Experimentally, GaSe (P-6m2) has an ionisation energy of 5.4 eV (ultraviolet photoemission in ultrahigh vacuum).
Q: What does PBEsol+D3(BJ) give for a nanosheet of 2H β-gallium selenide (3 layers)?
A: The ionization potential (IP) is 5.25 eV.

Task: estimate the PBEsol result for the (010) surface of ordered Ge0.5Si0.5O2 (No. 7) (5.1 Å film).
Answer: ionization potential (IP) 8.29 eV

Task: estimate the MS2 result for a nanosheet of 1T-hafnium diselenide (3 layers).
Answer: ionization potential (IP) 5.70 eV

Task: estimate the LDA result for the (110) surface of YScN2 (No. 123) (9.5 Å film).
Answer: ionization potential (IP) 3.50 eV

Task: estimate the r2SCAN result for the (110) surface of HfPtS2Se2 (Imm2) (15.8 Å film).
Answer: ionization potential (IP) 5.83 eV

When Mn2V2O7 (phase not stated) is measured, the ionisation energy is 5.5 eV (film, n-type, undoped, UPS).
Q: What does PBE+U give for the (110) surface of β-Mn2V2O7 (C2/m) (10.2 Å film)?
A: The ionization potential (IP) is 6.01 eV.

Experimentally, SiO2 (amorphous) has an ionisation energy of 9.4 eV.
Task: estimate the PBE result for the (100) surface of stishovite (silica) (No. 136) (8.4 Å film).
Answer: ionization potential (IP) 9.01 eV

Task: estimate the PBE result for neutral V_Te (6-fold site) in a sheet of Sb2SSeTe (20-atom cell) (remark: doubtful).
Answer: ionization potential (IP) 5.37 eV

Task: estimate the r2SCAN result for the (010) surface of SnSi4C2Ge3 (Cm) (3.6 Å film).
Answer: ionization potential (IP) 5.05 eV

Task: estimate the HSEsol result for the (100) surface of InGa2As3 (No. 44) (8.2 Å film).
Answer: ionization potential (IP) 5.36 eV

Task: estimate the PBEsol result for the (11-20) surface of BAlN2 (No. 156) (5.7 Å film).
Answer: ionization potential (IP) 5.11 eV

Task: estimate the PBEsol result for the (11-20) surface of In4AlAs2Sb3 (No. 160) (6.8 Å film).
Answer: ionization potential (IP) 4.82 eV

Q: What does rev-vdW-DF2 give for a nanosheet of SnBiSbTe4 (No. 12) (2 layers)?
A: The ionization potential (IP) is 4.98 eV.

Task: estimate the PBE+D4 result for the (110) surface of diaspore (HAlO2) (No. 62) (6.9 Å film).
Answer: ionization potential (IP) 5.90 eV

Q: What does r2SCAN give for the (10-10) surface of KBiS2 (R-3m) (7.2 Å film)?
A: The ionization potential (IP) is 4.51 eV.

Q: What does PBEsol give for the (100) surface of anatase hafnium oxide (7.9 Å film)?
A: The ionization potential (IP) is 6.77 eV.

Q: What does LDA give for the (001) surface of m-zirconia (8.0 Å film)?
A: The ionization potential (IP) is 7.47 eV.

Task: estimate the HSE06@PBE result for the (11-20) surface of ordered ZnS0.5Te0.5 (No. 160) (4.0 Å film).
Answer: ionization potential (IP) 6.36 eV

Task: estimate the r2SCAN+rVV10 result for a nanosheet of ordered InSe0.5S0.5 (No. 160) (1 layer) (remark: doubtful).
Answer: ionization potential (IP) 6.57 eV

Q: What does HSE06 give for a sheet of Ge4STe3?
A: The ionization potential (IP) is 4.22 eV.

Task: estimate the PBEsol result for neutral Mg_Ti in a sheet of magnesium titanate (MgTiO3) (30-atom cell) (remark: doubtful).
Answer: ionization potential (IP) 4.98 eV

Task: estimate the PBE+D3(BJ) result for the (0001) surface of lonsdaleite (C) (P63/mmc) (12.5 Å film, hydrogen-capped).
Answer: ionization potential (IP) 3.22 eV

Task: estimate the PBEsol result for the (11-20) surface of ordered Sn0.25Ge0.75 (No. 160) (8.3 Å film, hydrogen-capped).
Answer: ionization potential (IP) 4.45 eV

Task: estimate the r2SCAN+D4 result for a nanosheet of magnesium indium selenide (MgIn2Se4) (No. 166) (1 layer).
Answer: ionization potential (IP) 5.60 eV

Q: What does HSE06 give for a nanosheet of BiSbSeTe2 (No. 160) (1 layer) (remark: doubtful)?
A: The ionization potential (IP) is 5.35 eV.

Task: estimate the BLYP result for the (100) surface of CoNbO4 (C2/m) (17.3 Å film) (remark: doubtful: the cells may differ in a second way, such as a distortion that only some of them made, so their differences needn't come from the stated change).
Answer: ionization potential (IP) 7.54 eV

Q: What does LDA give for the (100) surface of ordered PbS0.5Se0.5 (No. 31) (6.4 Å film)?
A: The ionization potential (IP) is 4.72 eV.

Q: What does PBEsol give for the (11-20) surface of ZnGePAs (No. 160) (7.8 Å film)?
A: The ionization potential (IP) is 5.08 eV.

Q: What does PBEsol give for a nanosheet of In6TeSe3S2 (remark: doubtful)?
A: The ionization potential (IP) is 6.13 eV.

Task: estimate the MS2 result for a sheet of Cr2I3Br3 (remark: doubtful).
Answer: ionization potential (IP) 6.57 eV

Task: estimate the PBEsol+D3(BJ) result for a nanosheet of BiSbSe3 (No. 160) (3 layers) (remark: doubtful).
Answer: ionization potential (IP) 5.32 eV

Q: What does PBEsol give for the (001) surface of alpha-cristobalite GeO2 (P41212) (9.0 Å film)?
A: The ionization potential (IP) is 8.08 eV.